Computed values

Calculations on copper aluminum diselenide in P4₂/m with PET-OMAD-S (machine-learned potential) yield a G_H of 4.40 GPa, a Young's modulus E in the Hill approximation of 11.85 GPa, an elastic stiffness constant C11 of 18.02 GPa, an elastic stiffness constant C12 of 10.67 GPa, an elastic stiffness constant C13 of 3.89 GPa and an elastic stiffness constant C33 of 48.30 GPa. With LDA, we obtain for 3R-YCuO₂ a formation enthalpy of -2.64 eV per atom. With DD-RSH-CAM, we obtain for AlIn₂N₃ in Imm2 a calculated band gap of 1.61 eV. With r2SCAN, we obtain for YScPtPd in F4̄3m a formation enthalpy of -1.10 eV per atom. Experimentally, GaP0.5As0.5 (alloy, F-43m) has a smallest direct gap of 2.04 eV (polycrystal, 1e+17 carriers per cm³, 300 K, electroreflectance). With GLLB-SC, we obtain for Ga2PAs in P3m1 a calculated smallest valence-to-conduction band gap at the same k-point of 1.597 eV. Calculations on MgCd₂Se₃ in Cmc2₁ ((001) biaxial strain, ε = +2%) with HISS yield an average volume per atom of 28.3 Å^3/atom. Calculations on ordered Sc₀.₇₅Al₀.₂₅N in Pm3̄m (at 6 GPa) with LC-ωPBE yield a calculated band gap of 6.28 eV. Calculations on In₃YSb₂Te₆ in Cm with PBEsol yield an average volume per atom of 32.2 Å^3/atom. Calculations on PbMgSeTe in R3m with PBEsol yield a bulk modulus of 52 GPa. With r²SCAN+SOC, we obtain for Sc₂GaP in R3̄m an average volume per atom of 20.1 Å^3/atom. With r2SCAN, we obtain for KClF₆ in R3̄ an orientationally averaged electronic relative permittivity ε_r,∞ of 2.475, a direction-averaged n(0) of 1.573 and a n_e − n_o of 0.034. With r2SCAN, we obtain for InGa5Sb5As in P3m1 an average volume per atom of 28.9 Å^3/atom. Experiment gives K2AgSb (C2221) a volume of 33.97 Å³/atom (diffraction). Calculations on K₂AgSb in Cmcm with r²SCAN+SOC yield an average volume per atom of 34.2 Å^3/atom. With PET-MAD-S 1.6 (machine-learned potential), we obtain for ordered Ta₀.₂₅Nb₀.₇₅VAl in Pmm2 ((001) biaxial strain, ε = -0.5%) (remark: without LO-TO splitting) a maximum zone-center phonon frequency (no LO-TO splitting) of 521 cm^-1. Calculations on Heusler NbCo₂Al in Fm3̄m (applied [001]–[110] shear of +3%) with PBEsol yield a lowest Γ-point phonon frequency excluding acoustic modes (imaginary reported as negative) of 203.3 cm^-1. Calculations on Au2AgAl in R-3m with PBEsol yield an elastic-constant Debye temperature T_D of 179.4 K. Calculations on KNaAg2Te2 in P-3m1 with r²SCANh yield a calculated band gap of 1.44 eV. Calculations on HfZrV2Si2 in I4mm with r2SCAN yield a lowest Γ-point phonon frequency excluding acoustic modes (imaginary reported as negative) of 133.6 cm^-1. With MGGAC, we obtain for xenon dibromide in I4/mmm (remark: doubtful) an electron effective mass m* of 1.09 m_e. With HSE06, we obtain for SrAgIn₂ in R3m a mean density of states in a window of roughly ±0.2 eV centred on E_F of 0.333 states/eV per atom and an avg. Fermi velocity v_F of 8.414 10⁵ m/s. With LDA, we obtain for WNbFe in Imma a magnetization M of 0.39 μB/atom. Calculations on HgBe₄Se₂Te₃ in R3m with PBEsol yield an average volume per atom of 22.1 Å^3/atom. With SevenNet-0 (machine-learned potential), we obtain for Ni₃In₂Ge in P6/mmm a formation enthalpy of -0.19 eV per atom. With LDA, we obtain for HfSeH₂ in R3m a lowest Γ-point phonon frequency excluding acoustic modes (imaginary reported as negative) of 173.5 cm^-1. With r2SCAN, we obtain for Rb3ClBr2 in P-3m1 an electron effective mass m* of 0.40 m_e. With PBEsol, we obtain for β-zirconium monosilicide a mean density of states in a window of roughly ±0.2 eV centred on E_F of 0.279 states/eV per atom, an avg. Fermi velocity v_F of 4.997 10⁵ m/s, a G_H of 97.34 GPa, a Young's modulus E in the Hill approximation of 240.7 GPa, an isotropic Poisson ratio (VRH) of 0.236 and a polycrystalline longitudinal elastic wave velocity v_l of 7.009 km/s. Experiment gives AlTaO4 (alumotantite, Pbcn) a density of 7.47 g/cm³. With r2SCAN, we obtain for aluminum tantalate in P2/c a density of 7.497 g/cm³, a mean nearest-neighbour (NN) spacing of 1.898 Å, a unit-cell parameter a of 4.524 Å, a lattice parameter b of 5.456 Å, a c of 4.882 Å and an angle β between the conventional lattice vectors a and c of 91.39 deg. With PBEsol, we obtain for KLa2FeO6 in R-3 (remark: without LO-TO splitting) a maximum zone-center phonon frequency (no LO-TO splitting) of 651 cm^-1. Calculations on Ti3Nb3C4Si2 in P3m1 with PET-OMAD-S (machine-learned potential) yield a G_H of 118.0 GPa, a Young's modulus E in the Hill approximation of 294.5 GPa, an elastic stiffness constant C11 of 315.9 GPa, an elastic stiffness constant C12 of 111.0 GPa, an elastic stiffness constant C13 of 144.8 GPa and an elastic stiffness constant C33 of 319.1 GPa. Calculations on wurtzite beryllium telluride ((112̄0) biaxial strain, ε = -0.75%) with WC yield an E_strained − E_unstrained of 1.252 meV atom⁻¹ and a mean in-plane stress σ_∥ (positive = tensile) of -1.051 GPa. With PET-OMat-S (machine-learned potential), we obtain for Mn₂NiPt₉ in P3̄m1 ((0001) biaxial strain, ε = +2.4%) a lowest Γ-point phonon frequency excluding acoustic modes (imaginary reported as negative) of 67.85 cm^-1. Calculations on La6Cd3In in Pmm2 with PET-MAD-S 1.6 (machine-learned potential) yield a formation enthalpy of -0.34 eV per atom.